First-principles data

ordered Ta0.5Nb0.5Al3 [#12]
functional: DFT (PBEsol)
remark: doubtful: it includes the strain energy of another functional's geometry
formation energy: -0.4 eV atom⁻¹

ReWSe4 [#187]
functional: PBE+D3(BJ)
formation energy: -0.3 eV atom⁻¹

Zr5CN4 [R-3m]
functional: DFT (PBE)
remark: doubtful: it includes the strain energy of another functional's geometry
formation energy: -1.7 eV atom⁻¹

ordered In0.5Al1.5O3 [#6]
functional: SevenNet-0 (machine-learned potential)
formation energy: -2.5 eV atom⁻¹

Al3Cu2Ir [#42]
functional: DFT (PBEsol)
formation energy: -0.3 eV atom⁻¹

MoTiCN [#160]
functional: PW91
remark: doubtful: it includes the strain energy of another functional's geometry
formation energy: -0.8 eV atom⁻¹

GeZn5O6 [P3m1]
functional: DFT (PBE)
formation energy: -1.3 eV atom⁻¹

SnRh [#194]
functional: AM05
formation energy: -0.5 eV atom⁻¹

ordered ZnS0.6Te0.4 [#160]
functional: DFT (PBEsol)
formation energy: -0.6 eV atom⁻¹

PbGa [I-4m2]
functional: PET-MAD-S 1.6 (machine-learned potential)
formation energy: 0.2 eV atom⁻¹

CoPt3SiGe3 [#6]
functional: r2SCAN meta-GGA
formation energy: -0.4 eV atom⁻¹

Sr2HfTiO6 [I4/m]
functional: DFT (PBE)
formation energy: -3.3 eV atom⁻¹

TeGeO4 [Cmmm]
functional: r2SCAN meta-GGA
remark: doubtful: it includes the strain energy of another functional's geometry
formation energy: -1.2 eV atom⁻¹

TlKCl2 [#164]
functional: DFT (PBEsol)
formation energy: -1.4 eV atom⁻¹

matlockite-type BaFI [#129]
functional: r2SCAN meta-GGA
formation energy: -3.3 eV atom⁻¹

MgBaC2O6 [#166], started as R-3m
functional: DFT-LDA
formation energy: -2.5 eV atom⁻¹
experiment: formation enthalpy = -2351 kJ/mol (powder, 298.15 K, temperature dependence of the solubility product)

Zr2Si3C3Sn2 [#160]
functional: DFT-LDA
remark: doubtful: it includes the strain energy of another functional's geometry
formation energy: 0.5 eV atom⁻¹

SnVSe4 [#164]
functional: r²SCAN+rVV10
formation energy: -0.6 eV atom⁻¹

Na6CTe [#187]
functional: DFT (PBEsol)
formation energy: 0.2 eV atom⁻¹

AlGaC [#216]
functional: MACE-MPA-0 (machine-learned potential)
formation energy: 0.8 eV atom⁻¹

VScCa2O6 [#87]
functional: DFT (PBEsol)
formation energy: -3.1 eV atom⁻¹

PbCsIClBr [#47]
functional: PET-MAD-S 1.6 (machine-learned potential)
formation energy: -1.6 eV atom⁻¹

ordered Ti0.5Zr0.5O2 [#166]
functional: r2SCAN meta-GGA
remark: doubtful: it includes the strain energy of another functional's geometry
formation energy: -3.4 eV atom⁻¹
experiment: ZrTiO4 (Pbcn): formation enthalpy = -2024.1 kJ/mol (298 K)

CoMnPI [#156]
functional: PET-OMat-S (machine-learned potential)
formation energy: -0.1 eV atom⁻¹